First-principles data

- SnSO<sub>4</sub> (Pnma, orthorhombic), ultrathin sheet, 2 ML: LDA ionization energy 8.4 eV
- Sb<sub>2</sub>SeTe<sub>2</sub> (R3m, rhombohedral), ultrathin sheet, layer number N = 1: rev-vdW-DF2 (remark: doubtful) ionization energy 5.1 eV
- BP (P6<sub>3</sub>/mmc, hexagonal), ultrathin sheet, 3 ML: vdW-DF-C09 ionization energy 5.3 eV
- ordered InTe<sub>0.5</sub>S<sub>0.5</sub> (Pmn2<sub>1</sub>, orthorhombic), (100)-oriented surface, 4.2 Å thick film: PBEsol ionization energy 5.3 eV
- TlYS<sub>2</sub> (R-3m, rhombohedral), (11-20)-oriented surface, 4.0 Å thick film: LDA ionization energy 5.7 eV
- BiSb3Se2TeS3, sheet: PBE (remark: doubtful) ionization energy 5.3 eV
- CaSO<sub>4</sub> (F-43m, cubic), (110)-oriented surface, 12.0 Å thick film: PBE+D4 ionization energy 7.3 eV
- ordered Cd<sub>0.4</sub>Hg<sub>0.2</sub>Zn<sub>0.4</sub>S (R3m, rhombohedral), (11-20)-oriented surface, 6.0 Å thick film: r²SCAN+rVV10 ionization energy 6.3 eV
- Ga2Al3P2As3 (Cm), (010) surface, 4.0 Å film: PBEsol ionization energy 5.6 eV
- ordered Al<sub>0.75</sub>In<sub>0.25</sub>As<sub>0.25</sub>Sb<sub>0.75</sub> (R3m, rhombohedral), (11-20)-oriented surface, 13.0 Å thick film: rev-vdW-DF2 ionization energy 4.8 eV
- Ge5Si (P3m1), (11-20) surface, 8.1 Å film, hydrogen-capped: BLYP ionization energy 4.4 eV
- ordered Sn<sub>0.25</sub>Si<sub>0.25</sub>Ge<sub>0.5</sub> (R3m, rhombohedral), (11-20)-oriented surface, H-passivated thin film, t = 6.2 Å: PBE ionization energy 4.8 eV
- ordered SnS<sub>1.75</sub>Se<sub>0.25</sub> (Cm, monoclinic), ultrathin sheet, layer number N = 1: PBE+D3 (remark: doubtful) ionization energy 6.7 eV
- ordered Sn<sub>0.5</sub>Ge<sub>0.5</sub>Se, ultrathin sheet: HSE06 (remark: doubtful) ionization energy 4.4 eV
- TeS<sub>3</sub> (Im-3m, cubic), (111)-oriented surface, 9.6 Å thick film: PBEsol ionization energy 5.4 eV
- hexagonal Lu<sub>2</sub>O<sub>3</sub>, (0001)-oriented surface, 17.3 Å thick film: r2SCAN ionization energy 6.9 eV
- Sn<sub>3</sub>SiGe<sub>2</sub>C<sub>6</sub> (Cm, monoclinic), (010)-oriented surface, 15.3 Å thick film: PBEsol ionization energy 5.1 eV
- ordered ZnSe<sub>0.2</sub>Te<sub>0.8</sub> (Imm2, orthorhombic), (100)-oriented surface, 6.4 Å thick film: PBEsol ionization energy 5.3 eV
- TiO2(B) (C2/m), (110) surface, 3.6 Å film: HSEsol ionization energy 8.6 eV; vs experimental value: TiO2 (P42/mnm): ionisation energy 8.2 eV ((110) face)
- 2H-WSSe, ultrathin sheet, 3 ML: LDA (remark: doubtful) ionization energy 5.9 eV
- ordered AlP<sub>0.5</sub>As<sub>0.5</sub> (R3m, rhombohedral), (11-20)-oriented surface, 3.9 Å thick film: r2SCAN ionization energy 6.1 eV
- CdI2-type PtSe<sub>2</sub>, ultrathin sheet, layer number N = 1: MS2 ionization energy 5.8 eV
- ordered W<sub>0.5</sub>Mo<sub>0.5</sub>Te<sub>2</sub> (Cm, monoclinic), ultrathin sheet, 3 ML: r²SCAN+rVV10 (remark: doubtful) ionization energy 5.0 eV
- GaSe (P-6m2, hexagonal), ultrathin sheet, 4 ML: PBE+D3(BJ) ionization energy 5.2 eV; vs experimental value: GaSe (P-6m2): ionisation energy 5.4 eV (ultraviolet photoemission in ultrahigh vacuum)
- InGaAsSb (P3m1), (11-20) surface, 4.3 Å film: AM05 ionization energy 5.1 eV
- InTe (P-6m2, hexagonal), ultrathin sheet, 2 ML: PBE+D3(BJ) ionization energy 5.0 eV
- Mg3ZnO4 (R-3m), (11-20) surface, 4.5 Å film: PBEsol ionization energy 4.3 eV
- wurtzite ZnSe (P63mc), (11-20) surface, 8.1 Å film: LDA ionization energy 5.9 eV; vs experimental value: ZnSe (F-43m): ionisation energy 6.76 eV
- RuSe2 (Pa-3), (001) surface, 5.9 Å film: PBE ionization energy 4.8 eV
- β-InSe (P6<sub>3</sub>/mmc, hexagonal), ultrathin sheet, 2 ML: r2SCAN ionization energy 5.9 eV
- orthorhombic MgGeN<sub>2</sub>, (100)-oriented surface, 11.0 Å thick film: PBEsol ionization energy 4.9 eV
- SiO<sub>2</sub> (Pna2<sub>1</sub>, orthorhombic), (100)-oriented surface, 10.2 Å thick film: LDA ionization energy 7.2 eV; vs experimental value: SiO2 (amorphous): ionisation energy 9.4 eV